Computed values

When CH4N2Se (P4/nmm) is calculated with r2SCAN+D3(BJ), the density is 2.173 g/cm³, the mean distance to the nearest neighbour is 1.162 Å, the lattice constant a is 5.496 Å, the lattice constant c is 6.225 Å and the mean distance from the Se site to its first shell of neighbours is 1.756 Å.
We ran HSE06 on A15 Nb3Pt and found that its density of states within about 0.2 eV of the Fermi level is 0.945 states/eV per atom.
We ran HSE06 on C3Si (Pmma) (+3% biaxial strain in the (001) plane) and found that its theoretical smallest direct gap is 1.679 eV, its energy relative to the unstrained cell is 27.53 meV/atom and its mean in-plane stress, positive in tension is 17.83 GPa.
When SrAg2F8 (No. 97) is calculated with LC-ωPBE, the theoretical smallest direct gap is 9.579 eV and the median energy of the optical transitions is 17.91 eV.
When TaCr2Co5 (No. 65) is calculated with PBEsol+SOC, the theoretical band gap is 0.0 eV.
We ran r²SCAN on Ru2Co8Ni (C2/m) and found that its volume is 12 Å³/atom.
When Ta3Mo5 (No. 155) is calculated with LDA+SOC, the density of states within about 0.2 eV of the Fermi level is 0.845 states/eV per atom.
We ran r²SCAN on PrScOS2 (P4/nmm) (remark: doubtful: the cell isn't fully relaxed) and found that its density of states within about 0.2 eV of the Fermi level is 0.516 states/eV per atom, its spin polarisation near the Fermi level is 90.20 % and its largest spin moment on one atom is 1.742 μB.
We ran PBEsol on SrCaSnO4 (No. 63) and found that its volume is 14 Å³/atom.
When TiNb2Mo9 (No. 71) is calculated with SevenNet-l3i5 (machine-learned potential), the bulk modulus is 221 GPa.
We ran MACE-MPA-0 (machine-learned potential) on VAu4 (No. 12) (biaxial ε∥ = +3%, (100) plane) and found that its energy relative to the unstrained cell is 11.85 meV/atom and its mean in-plane stress, positive in tension is 3.376 GPa.
When In4GaAs4P (No. 160) is calculated with mBEEF, the volume is 27 Å³/atom.
In the lab, unstrained In2S3 (I41/amd) shows a band gap of 2.12 eV (powder, optical characterisation). When epsilon-In2S3 (under uniaxial strain of -1% in the [11-20] direction) is calculated with PBEsol, the theoretical band gap is 0.5 eV.
When TaW2C (No. 65) is calculated with LDA (remark: doubtful: it includes the strain energy of another functional's geometry), the formation energy is -0.1 eV/atom.
We ran MS2 on NbTa (No. 65) (fixed NbMo cell) and found that its density of states within about 0.2 eV of the Fermi level is 1.307 states/eV per atom and its mean Fermi velocity is 5.731 10⁵ m/s.
Measurements on unstrained SeO2 (P42/mbc) find a volume of 14.75 Å³/atom (286 K, diffraction). We ran rev-vdW-DF2 on gamma-SeO2 (biaxial ε∥ = -3%, (001) plane) and found that its volume is 14 Å³/atom.
We ran PBEsol on La2VNiO6 (No. 148) (+1% (0001) biaxial strain, out-of-plane dimension fixed) (remark: not the ground state) and found that its density of states within about 0.2 eV of the Fermi level is 0.567 states/eV per atom, its spin polarisation near the Fermi level is 34.49 %, its largest spin moment on one atom is 1.347 μB, its energy relative to the unstrained cell is 2.632 meV/atom and its mean in-plane stress, positive in tension is 4.028 GPa.
We ran AM05 on Ti2MoCo (No. 225) (remark: doubtful: it includes the strain energy of another functional's geometry) and found that its formation energy is -0.3 eV/atom.
We ran optPBE-vdW on Rh3Li2 (No. 166) and found that its formation energy is 0.0 eV/atom.
We ran evGW@r2SCAN on BaSr3O3 (No. 46) and found that its theoretical band gap is 1.0 eV.
When PbZn2O3 (No. 71) (under 2.5 GPa pressure) is calculated with AM05, the hole mass (harmonic mean over directions) is 0.760 m_e.
When SrTiV2O8 (C2/m) is calculated with r²SCAN, the hole mass (harmonic mean over directions) is 2.197 m_e and the energy relative to the P-3m1 structure is -11.74 meV/atom.
When TaSn (F-43m) is calculated with LDA (VWN), the density of states within about 0.2 eV of the Fermi level is 1.234 states/eV per atom and the mean Fermi velocity is 2.713 10⁵ m/s.
When WMoCo2 (No. 123) is calculated with PBEsol, the bulk modulus is 295 GPa.
When GdVO4 (No. 141) is calculated with HSEsol, the largest spin moment on one atom is 6.851 μB.
When HfScIr2 (No. 131) (+3.6% [100] uniaxial strain, lateral dimensions fixed) is calculated with r²SCAN (remark: doubtful: the cells may differ in a second way, such as a distortion that only some of them made, so their differences needn't come from the stated change), the density of states within about 0.4 eV of the Fermi level is 0.653 states/eV per atom.
In the lab, ScB12 (Fm-3m) at ambient pressure shows a volume of 7.80 Å³/atom (diffraction). We ran MACE-MPA-0 (machine-learned potential) on ScB12 (No. 225) (under 3 GPa pressure) and found that its volume is 8 Å³/atom.
We ran PBEsol on BaSn2Te3 (No. 164) and found that its hole mass (harmonic mean over directions) is 0.202 m_e.
When C14H4S12 (No. 2) (under 4 GPa pressure) is calculated with rVV10 (remark: without LO-TO splitting), the highest zone-center phonon frequency is 3106 cm-1.
When TiSTe (P3m1) (+2.4% biaxial strain in the (0001) plane) is calculated with r2SCAN+D3(BJ), the lattice constant a is 3.668 Å, the lattice constant c is 18.65 Å, the density is 4.758 g/cm³, the mean distance to the nearest neighbour is 2.548 Å, the shortest distance from Te to its first shell of neighbours is 2.802 Å and the longest distance from Te to its first shell of neighbours is 2.804 Å.
We ran r²SCAN on Cu4LiAl (C2/m) (+2% uniaxial strain along [001]) and found that its longest distance from Li to its first shell of neighbours is 2.675 Å and its mean transverse strain is -0.834 %.
When Ti2Co3Al3 (No. 99) is calculated with r²SCAN, the lattice constant a is 3.769 Å, the lattice constant c is 7.396 Å, the density is 5.588 g/cm³ and the mean distance to the nearest neighbour is 2.511 Å.